Computed values

formula; symmetry; case; method; remark; result; measured
K₃B₆O₁₀Br; R3m; -; vdW-DF2; -; volume 13.7 Å³ per atom; volume = 13.12 Å³/atom (296 K, diffraction)
pyrochlore La2Hf2O7; Fd-3m; -; r²SCAN0; the highest polar mode's; TO phonon at Γ 512 cm⁻¹; -
chalcopyrite copper gallium diselenide; -; -; LAK; -; "elastic constant C33 91.3 GPa; elastic constant C44 46.4 GPa; elastic constant C66 46.2 GPa"; -
rock-salt KCl; Fm-3m; -; r²SCAN+D4; -; static dielectric constant 4.6; static permittivity = 4.84 (tabulated)
chalcopyrite ZnSnP2; I-42d; -; r²SCAN; -; highest phonon at Γ with LO-TO splitting 360 cm⁻¹; -
cubic lanthanum oxide; -; -; PBE0; -; lattice constant a 11.349 Å; a = 11.3 Å (body-centred cubic)
NiSO₄·H₂O; C2/c; -; GGA-PBE; -; "lattice constant a 6.771 Å; lattice constant b 7.833 Å; lattice constant c 7.508 Å; cell angle β 116.20 degrees"; a = 6.829, b = 7.605, c = 7.463 Å (monoclinic kieserite type (alpha), single crystal, 293 K, C2/c setting, single-crystal XRD, on the paper's own axes)
TlTaS₃; Pnma; -; GGA-PBE; -; "lattice constant a 9.469 Å; lattice constant b 3.526 Å; lattice constant c 14.698 Å"; a = 9.228, b = 3.503, c = 14.209 Å (diffraction, on the paper's own axes)
BaHo₂CuO₅; Pnma; -; GGA-PBE; -; formation energy -2.71 eV per atom; -
ceria (CeO2); Fm-3m; -; GGA-PBE; -; lattice constant a 5.465 Å; a = 5.412 Å (Guinier X-ray powder diffraction)
malayaite (CaSnSiO₅); -; -; HSE; -; calculated band gap 5.35 eV; -
NaVSi2O6; C2/c; -; LAK; -; spin moment of V 1.52 μB; -
lead; Fm-3m; -; HSEsol; -; "elastic constant C33 60.9 GPa; elastic constant C44 22.0 GPa; elastic constant C66 22.0 GPa"; C44 = 14.98 GPa (fcc, single crystal, 296 K)
CsSbS2; P21/c; on the r2SCAN+rVV10 structure; an optimally tuned hybrid with spin-orbit coupling; -; calculated band gap 3.06 eV; -
orthorhombic palladium disulfide; Pbca; -; PBE+D3; -; "lattice constant a 5.520 Å; lattice constant b 5.584 Å; lattice constant c 7.097 Å"; a = 5.46, b = 5.541, c = 7.531 Å (diffraction, on the paper's own axes)
Ba₅In₄Te₄S₇; Imm2; -; PBE0; -; formation energy -1.51 eV per atom; -
chalcopyrite silver indium telluride; -; -; r²SCAN, corrected for spin-orbit coupling; -; formation energy -0.37 eV per atom; formation enthalpy = -123 kJ/mol, or -0.3187 eV/atom
Nb₃Ir; Pm-3n; -; vdW-DF2; -; "longitudinal speed of sound 5.37 km/s; transverse speed of sound 2.85 km/s; Debye temperature 355 K"; Debye temperature = 409 K (A15)
K₃GdF₆; P2₁/c; -; RPBE; -; volume 21.5 Å³ per atom; -
CrSi; P213; -; revTPSS; -; formation energy -0.38 eV per atom; formation enthalpy = -53.3 kJ/mol, or -0.276 eV/atom (298 K, Knudsen effusion mass spectrometry)
rhombohedral bismuth ferrite; R3c; -; r²SCAN+rVV10; -; volume 12.2 Å³ per atom; volume = 12.48 Å³/atom (diffraction)
chalcopyrite silver gallium selenide; -; -; r²SCAN+rVV10; -; cohesive energy 3.42 eV per atom; cohesive energy = 3.651 eV per atom (mass spectrometry)
double perovskite strontium yttrium tantalate; -; -; r²SCAN; -; electronic permittivity 4.03; -
K2Mo2O7; P-1; -; GGA-PBE; -; electronic permittivity 3.13; -